Calculated properties

crystal; space group; system; theory; result; experimental value
InB5As6; Cm; -; MACE-MPA-0 (machine-learned potential); V/N 15.8 Å^3/atom; -
rhombohedral Hf2ZrS6; R-3; (0001) biaxial strain, ε = -1%; PBE+D3(BJ); "E_strain 2.435 meV atom⁻¹; mean in-plane stress σ_∥ (positive = tensile) -1.735 GPa"; -
α-quartz GeO2; P3221; -; DFT (r2SCAN); "C33 111.4 GPa; C44 34.63 GPa; VRH Poisson's ratio 0.231; polycrystalline longitudinal sound velocity 4.264 km s⁻¹; shear sound speed (polycrystalline) 2.523 km s⁻¹; Debye temperature Θ_D from the average sound velocity 348.8 K"; "C33 = 118.8 GPa (single crystal, Brillouin scattering), C44 = 37 GPa (single crystal, Brillouin scattering), longitudinal speed of sound = 4.1 km/s (α-quartz, polycrystal), transverse speed of sound = 2.55 km/s (α-quartz, polycrystal); GeO2 (amorphous): Poisson's ratio = 0.209 (298 K); GeO2 (rutile, P42/mnm): Debye temperature = 773.3 K (293 K, from elastic constants, Hill average of single-crystal elastic constants, ultrasonic pulse)"
hexagonal GaBC; P-6m2; with the lattice vectors of AlBC; DFT-PBEsol; "density of electronic states g(E) within roughly 0.2 eV on either side of the Fermi level 0.186 states/eV per atom; mean Fermi velocity ⟨v_F⟩ 10.39 10⁵ m/s"; -